At the r2SCAN level, orthorhombic V₂MoGe [Ama2] shows a mass per unit volume of 8.100 g/cm3, a ⟨dNN⟩ of 2.460 angstrom, a lattice parameter a of 4.781 angstrom, a lattice constant b of 6.802 angstrom, a unit-cell edge length c of 6.821 angstrom and an average Ge-site bond length (12 nearest neighbors) of 2.686 angstrom.
According to PBEsol, hexagonal Sb [P6₃/mmc] has a mass per unit volume of 7.749 g/cm3, a ⟨dNN⟩ of 3.260 angstrom, a lattice parameter a of 3.403 angstrom, a unit-cell edge length c of 5.203 angstrom and an average Sb-site bond length (12 nearest neighbors) of 3.332 angstrom. In the lab, it shows a = 3.33, c = 5.23 Å (diffraction). In the lab, Sb (hexagonal, R-3m) shows a density of 6.684 g/cm³ (298 K).
According to PBEsol, orthorhombic ZrPdAl [Imma] has a mass per unit volume of 7.437 g/cm3, a ⟨dNN⟩ of 2.723 angstrom, a lattice parameter a of 5.269 angstrom, a lattice constant b of 5.297 angstrom, a unit-cell edge length c of 7.188 angstrom and an average Pd-site bond length (6 nearest neighbors) of 2.611 angstrom.
According to rev-vdW-DF2, B1 ZnO has a mass per unit volume of 6.764 g/cm3, a ⟨dNN⟩ of 2.154 angstrom, a lattice parameter a of 4.307 angstrom and an average Zn-site bond length (2 nearest neighbors) of 2.154 angstrom. Experimentally, it has a density of 6.91 g/cm³ (rock salt) and a = 4.28 Å (rock-salt (NaCl), metastable, retained after pressure release, energy-dispersive X-ray diffraction).
According to r2SCAN, cubic HfMnCoRh [F-43m] has a mass per unit volume of 11.05 g/cm3, a ⟨dNN⟩ of 2.682 angstrom, a lattice parameter a of 6.194 angstrom and an average Co-site bond length (8 nearest neighbors) of 2.682 angstrom.
At the r2SCAN+rVV10 level, monoclinic Zr₅PbSe₈ [C2/m] shows a mass per unit volume of 6.511 g/cm3, a ⟨dNN⟩ of 2.721 angstrom, a lattice parameter a of 27.98 angstrom, a lattice constant b of 3.668 angstrom, a unit-cell edge length c of 6.458 angstrom and a β (conventional cell) of 94.84 degrees.
According to r2SCAN, trigonal Mo₃CoNi₂Si₃ [P3m1] has a mass per unit volume of 7.148 g/cm3, a ⟨dNN⟩ of 2.354 angstrom, a lattice parameter a of 3.804 angstrom, a unit-cell edge length c of 10.17 angstrom and an average first-shell bond length around the Mo site of 2.592 angstrom.
According to PBEsol, orthorhombic Mn₄Ni₃Al [Immm] (remark: doubtful) has a mass per unit volume of 7.918 g/cm3, a ⟨dNN⟩ of 2.439 angstrom, a lattice parameter a of 3.518 angstrom, a lattice constant b of 3.591 angstrom, a unit-cell edge length c of 14.04 angstrom and an average Ni-site bond length (14 nearest neighbors) of 2.651 angstrom.
At the PBEsol level, tetragonal CeLu₂In₃ [P4/mmm] shows a mass per unit volume of 9.450 g/cm3, a ⟨dNN⟩ of 3.205 angstrom, a lattice parameter a of 3.329 angstrom, a unit-cell edge length c of 13.23 angstrom and an average Lu-site bond length (12 nearest neighbors) of 3.233 angstrom.
At the r2SCAN level, triclinic RbCrSnSe₄ [P1] (P1 order with 56% unlike pairs) shows a mass per unit volume of 4.587 g/cm3, a ⟨dNN⟩ of 2.712 angstrom, a lattice parameter a of 7.622 angstrom, a lattice constant b of 9.359 angstrom and a unit-cell edge length c of 10.05 angstrom.
At the PBEsol level, orthorhombic MnFe₃ [Pmma] shows a mass per unit volume of 8.580 g/cm3, a ⟨dNN⟩ of 2.385 angstrom, a lattice parameter a of 3.923 angstrom, a lattice constant b of 3.950 angstrom and a unit-cell edge length c of 5.556 angstrom.
At the r2SCAN level, Heusler TiNi₂Al (+1.6% biaxial strain in the (001) plane) shows a mass per unit volume of 6.304 g/cm3, a ⟨dNN⟩ of 2.544 angstrom, a minimum distance from Al to its nearest neighbors of 2.544 angstrom, a longest Al–neighbour distance in the first coordination sphere of 2.544 angstrom and an out-of-plane strain ε⊥ for the (001) orientation of -1.849 %. Measurements on unstrained TiNi2Al (DO3, Fm-3m) find a density of 6.38 g/cm³.
At the r2SCAN level, cubic USi₃ [Pm-3m] (+0.5% biaxial strain in the (001) plane) shows a mass per unit volume of 8.261 g/cm3, a ⟨dNN⟩ of 2.836 angstrom, a minimum distance from U to its nearest neighbors of 2.836 angstrom, a longest U–neighbour distance in the first coordination sphere of 2.848 angstrom and an out-of-plane strain ε⊥ for the (001) orientation of -0.306 %. Experimentally, unstrained USi3 (Pm-3m) has a density of 8.3 g/cm³.
According to PBEsol, monoclinic Fe₂Co₃Ge [C2/m] has a mass per unit volume of 8.998 g/cm3, a ⟨dNN⟩ of 2.402 angstrom, a lattice parameter a of 8.379 angstrom, a lattice constant b of 3.890 angstrom, a unit-cell edge length c of 4.844 angstrom and a β (conventional cell) of 122.4 degrees.
At the PBEsol level, rhombohedral ScInGaAlS₆ [R3] shows a mass per unit volume of 3.838 g/cm3, a ⟨dNN⟩ of 2.444 angstrom, a lattice parameter a of 6.290 angstrom, a unit-cell edge length c of 17.00 angstrom and an average first-shell bond length around the S site of 2.496 angstrom.
According to r2SCAN, orthorhombic TiWNiSi₃ [Amm2] has a mass per unit volume of 7.700 g/cm3, a ⟨dNN⟩ of 2.495 angstrom, a lattice parameter a of 3.427 angstrom, a lattice constant b of 3.527 angstrom, a unit-cell edge length c of 13.37 angstrom and an average W-site bond length (12 nearest neighbors) of 2.804 angstrom.
At the r2SCAN level, AlCo2 [Fd-3m] shows a mass per unit volume of 6.597 g/cm3, a ⟨dNN⟩ of 2.480 angstrom, a lattice parameter a of 6.632 angstrom and an average Al-site bond length (16 nearest neighbors) of 2.780 angstrom.
At the HSE06 level, AgCdGaTe3 [Cm] (Cm order with 57% unlike pairs) shows a mass per unit volume of 5.746 g/cm3, a ⟨dNN⟩ of 2.679 angstrom, a lattice parameter a of 7.859 angstrom, a lattice constant b of 13.48 angstrom, a unit-cell edge length c of 7.860 angstrom and a β (conventional cell) of 110.9 degrees.
At the rev-vdW-DF2 level, monoclinic PbFBr [C2/m] shows a mass per unit volume of 6.275 g/cm3, a ⟨dNN⟩ of 2.636 angstrom, a lattice parameter a of 10.61 angstrom, a lattice constant b of 4.248 angstrom, a unit-cell edge length c of 7.488 angstrom and a β (conventional cell) of 106.2 degrees.
According to r2SCAN, tetragonal Ba₂Zn₇In [P-4m2] has a mass per unit volume of 6.156 g/cm3, a ⟨dNN⟩ of 2.830 angstrom, a lattice parameter a of 4.557 angstrom, a unit-cell edge length c of 11.00 angstrom and an average In-site bond length (4 nearest neighbors) of 2.742 angstrom.
According to r2SCAN+D3(BJ), C11H15AgCl2N2O2 [P1] has a mass per unit volume of 1.976 g/cm3, a ⟨dNN⟩ of 1.216 angstrom, a lattice parameter a of 5.791 angstrom, a lattice constant b of 6.267 angstrom, a unit-cell edge length c of 9.778 angstrom and an average Ag-site bond length (4 nearest neighbors) of 2.188 angstrom.
According to PBEsol, B2 NiMn [Pm-3m] (+2% uniaxial strain along [001]) has a mass per unit volume of 7.974 g/cm3, a ⟨dNN⟩ of 2.487 angstrom, a minimum distance from Mn to its nearest neighbors of 2.487 angstrom, a longest Mn–neighbour distance in the first coordination sphere of 2.487 angstrom and a ⟨ε⊥⟩ of -0.908 %.
According to PBEsol, orthorhombic K₂GaBSe₄ [Ama2] has a mass per unit volume of 3.611 g/cm3, a ⟨dNN⟩ of 2.393 angstrom, a lattice parameter a of 7.666 angstrom, a lattice constant b of 10.72 angstrom, a unit-cell edge length c of 10.63 angstrom and an average K-site bond length (4 nearest neighbors) of 3.282 angstrom.
At the r2SCAN level, orthorhombic B₂Al₂AsSb₃ [Fmm2] shows a mass per unit volume of 4.830 g/cm3, a ⟨dNN⟩ of 2.313 angstrom, a lattice parameter a of 7.816 angstrom, a lattice constant b of 7.867 angstrom, a unit-cell edge length c of 11.54 angstrom and an average B-site bond length (4 nearest neighbors) of 2.320 angstrom.
According to PBEsol, tetragonal Ti₄CoAu [P4/mmm] has a mass per unit volume of 8.178 g/cm3, a ⟨dNN⟩ of 2.674 angstrom, a lattice parameter a of 2.953 angstrom, a unit-cell edge length c of 10.42 angstrom and an average Au-site bond length (12 nearest neighbors) of 2.871 angstrom.
At the r2SCAN level, Al5CuSe6S2 [R3m] shows a mass per unit volume of 4.365 g/cm3, a ⟨dNN⟩ of 2.377 angstrom, a lattice parameter a of 7.348 angstrom, a unit-cell edge length c of 17.97 angstrom and an average first-shell bond length around the Al site of 2.509 angstrom.
At the HSE06 level, orthorhombic Sr₂BiPO₆ [Cmc2₁] shows a mass per unit volume of 5.269 g/cm3, a ⟨dNN⟩ of 1.916 angstrom, a lattice parameter a of 9.311 angstrom, a lattice constant b of 12.31 angstrom, a unit-cell edge length c of 5.623 angstrom and an average Sr-site bond length (7 nearest neighbors) of 2.619 angstrom.
According to r2SCAN, orthorhombic LaAuInGa₂ [Imm2] has a mass per unit volume of 8.844 g/cm3, a ⟨dNN⟩ of 2.724 angstrom, a lattice parameter a of 4.379 angstrom, a lattice constant b of 4.498 angstrom, a unit-cell edge length c of 11.25 angstrom and an average Au-site bond length (5 nearest neighbors) of 2.637 angstrom.
At the PBEsol level, cubic ZnRhTe [F-43m] shows a mass per unit volume of 8.688 g/cm3, a ⟨dNN⟩ of 2.638 angstrom, a lattice parameter a of 6.093 angstrom and an average Zn-site bond length (4 nearest neighbors) of 2.638 angstrom.
According to r2SCAN, Sn2CdZnSe4 [I-42m] has a mass per unit volume of 4.844 g/cm3, a ⟨dNN⟩ of 2.612 angstrom, a lattice parameter a of 6.134 angstrom, a unit-cell edge length c of 13.32 angstrom and an average Sn-site bond length (4 nearest neighbors) of 2.906 angstrom.
At the r2SCAN level, triclinic Cu₂ZnSiSSe₃ [P1] shows a mass per unit volume of 5.010 g/cm3, a ⟨dNN⟩ of 2.267 angstrom, a lattice parameter a of 5.481 angstrom, a lattice constant b of 5.489 angstrom, a unit-cell edge length c of 6.612 angstrom and an average Si-site bond length (4 nearest neighbors) of 2.268 angstrom.
At the r2SCAN level, orthorhombic Cd₄SeS₃ [Cmmm] shows a mass per unit volume of 6.171 g/cm3, a ⟨dNN⟩ of 2.743 angstrom, a lattice parameter a of 7.806 angstrom, a lattice constant b of 11.04 angstrom, a unit-cell edge length c of 3.903 angstrom and an average Cd-site bond length (6 nearest neighbors) of 2.760 angstrom.